Calculated properties

Formula; Symmetry; System; Method; Result; expt.
Ba(OH)2·3H2O; Pm; -; DFT (r2SCAN); "volumetric mass density 2.73 g/cm³; ΔE vs. competing phases 37 meV/atom; cohesive energy (E_coh) 3.84 eV atom⁻¹"; -
GeI3Cl; R3m; -; hybrid DFT (HSE06); computed lowest direct bandgap 2.01 eV; -
Zn(OH)2; Cmc21; -; DFT (r2SCAN); average volume per atom 8.4 Å³/atom; Zn(OH)2 (P212121): volume 10.69 Å³/atom (diffraction)
CaLaF5; P4/mmm; -; DFT (r2SCAN); "volumetric mass density 5.11 g/cm³; ΔE vs. competing phases 71 meV/atom; cohesive energy (E_coh) 5.81 eV atom⁻¹"; -
Co5Pt4H; I-4m2; double counting: fixed, kelvin: 600; PBEsol+DMFT at 600 K with a fixed double counting, paramagnetic; "DMFT bandgap Eg in the PM phase 0.0 eV; DMFT quasiparticle mass enhancement m*/mb 3.0; coefficient of the T-linear electronic heat capacity per formula unit in DMFT 194.4 mJ/(mol K²); largest PM-state long-lived site magnetic moment along one axis calculated with DMFT 1.4 Bohr magnetons; largest DMFT instantaneous local moment m_inst along the spin quantisation axis 1.85 Bohr magnetons"; -
Tl4(SeO3)(SeO4); Cm; -; r2SCAN+rVV10; ΔE vs. competing phases 1 meV/atom; -
KLi4ScS4; R3m; -; DFT (r2SCAN); average volume per atom 19.4 Å³/atom; -
SbBO3; Cc; -; r2SCAN+D4; net spin moment 0.00 μ_B/atom; -
BaYbP2O6; P312; -; r2SCAN+rVV10; "volumetric mass density 4.88 g/cm³; ΔE vs. competing phases 116 meV/atom; cohesive energy (E_coh) 5.77 eV atom⁻¹"; -
LiRuB; Fdd2; -; DFT (r2SCAN); net spin moment 0.00 μ_B/atom; -
TlAgF6; P-1; -; DFT (r2SCAN); ΔE vs. competing phases 38 meV/atom; -
BaDy2CoO5; Immm; -; DFT-PBE; average volume per atom 13.9 Å³/atom; volume 13.93 Å³/atom (diffraction)
Rb3BP2; C2/c; -; HSEsol; computed electronic band gap 2.36 eV; -
lithium orthotantalate (Li3TaO4); Pmn21; -; DFT-PBE; average volume per atom 11.6 Å³/atom; Li3TaO4 (C2/c): volume 9.43 Å³/atom (293 K, diffraction)
LiB; P63/mmc; -; r2SCAN+rVV10; E_f -0.20 eV atom⁻¹; -
FeICl2; C2; -; DFT-PBE; average volume per atom 42.1 Å³/atom; -